Computed values

formula & symmetry & case & theory & remark & result & lab value \\
\hline
Co2AgCu & I-4m2 & - & hybrid DFT (HSE06) & doubtful: the cells may be in different spin or electronic states, so their differences needn't come from the stated change & density of states within about 0.4 eV of the Fermi level 0.262 states/eV per atom; spin polarisation near the Fermi level -11.00 %; largest spin moment on one atom 2.181 μB & - \\
Bi3Sb2Se2 & C2/m & - & PET-OMAD-S (machine-learned potential) & - & lowest optical phonon at the zone centre (negative if imaginary) 18.64 cm⁻¹ & - \\
YReNi4 & F-43m & - & r2SCAN+rVV10 & - & theoretical band gap 0.0 eV & - \\
Ba2HfZrF12 & C222 & biaxially strained by +0.5% in the (100) plane & DFT (r2SCAN) & doubtful & hole mass (harmonic mean over directions) 1.873 m_e & - \\
FePt3 & I4/mmm & -0.75% biaxial strain in the (001) plane & hybrid DFT (HSE06) & doubtful & energy relative to the unstrained cell 1.289 meV/atom; mean in-plane stress, positive in tension -1.712 GPa & - \\
K5AuCl4 & C2/m & - & r2SCAN-L & - & theoretical band gap 3.6 eV & - \\
Ru4CoIr7 & C2 & -3.6% [010] uniaxial strain & hybrid DFT (HSE06) & - & theoretical band gap 0.0 eV & - \\
Fe7Ga & I4/mmm & - & DFT (r2SCAN) & - & lowest optical phonon at the zone centre (negative if imaginary) 148.6 cm⁻¹ & - \\
SiO2 & P6322 & -0.8% uniaxial strain along [0001] & hybrid DFT (HSE06) & doubtful & hole mass (harmonic mean over directions) 1.575 m_e & - \\
ordered Sr0.2Ca0.8Ag & P4/mmm & biaxially strained by -1% in the (001) plane & DFT (r2SCAN) & - & density of states within about 0.2 eV of the Fermi level 0.685 states/eV per atom; energy relative to the unstrained cell 1.272 meV/atom; mean in-plane stress, positive in tension -0.766 GPa & - \\
CoTa & Pm-3m & - & DFT (r2SCAN) & not the ground state & volume 14 Å³ per atom & - \\
KNiGaF6 & P312 & collinear up-up-down state & mBEEF & - & largest spin moment on one atom 1.764 μB; energy relative to the parallel start -0.182 meV per Ni atom & - \\
SnPbSi4CGe5 & R3 & - & optB86b-vdW & - & density of states within about 0.4 eV of the Fermi level 0.220 states/eV per atom & - \\
SC16 GaAs & Pa-3 & +2.4% biaxial strain in the (001) plane & bond-order (force field) & - & volume 22 Å³ per atom & unstrained GaAs (F-43m): volume = 22.59 Å³/atom (diffraction) \\
Ti3CoPt2Si3 & P3m1 & biaxially strained by -1% in the (0001) plane & DFT (r2SCAN) & - & lattice constant a 3.957 Å; lattice constant c 10.71 Å; density 7.741 g/cm³; mean distance to the nearest neighbour 2.456 Å; shortest distance from Co to its first shell of neighbours 2.426 Å; longest distance from Co to its first shell of neighbours 2.761 Å & - \\
LiAgC2 & P-6m2 & - & DFT-PBEsol & - & mean electron effective mass 0.30 electron masses & - \\
In4Al3P4As3 & R3m & P = 1 GPa & DFT (r2SCAN) & - & mean electron effective mass 0.11 electron masses & - \\
BaRhIrSi2 & I-4m2 & - & PET-OMat-S (machine-learned potential) & - & lowest optical phonon at the zone centre (negative if imaginary) 85.91 cm⁻¹ & - \\
LiLa2RuO6 & P2_1/c & biaxially strained by +2.4% in the (001) plane & DFT-PBEsol & - & net magnetic moment 0.3 μB per atom & - \\
L21 Co2FeAl & - & biaxially strained by +0.8% in the (110) plane & DFT-PBEsol & - & density 7.412 g/cm³; mean distance to the nearest neighbour 2.433 Å; shortest distance from Al to its first shell of neighbours 2.435 Å; longest distance from Al to its first shell of neighbours 2.454 Å; strain normal to the (110) plane -0.493 % & - \\
Ba2HgAs2 & Cmc2_1 & - & r2SCAN0 & - & theoretical band gap 1.3 eV & - \\
Mg3Sb2O8 & Cmce & - & hybrid DFT (HSE06) & - & theoretical smallest direct gap 3.484 eV & - \\
BaYGe2 & Cmcm & - & DFT (r2SCAN) & - & formation energy -0.8 eV per atom & - \\
Ti2MnIr2PdAl2 & P-4m2 & biaxially strained by +0.8% in the (001) plane & DFT (r2SCAN) & - & density of states within about 0.2 eV of the Fermi level 0.311 states/eV per atom; mean in-plane stress, positive in tension 1.890 GPa & - \\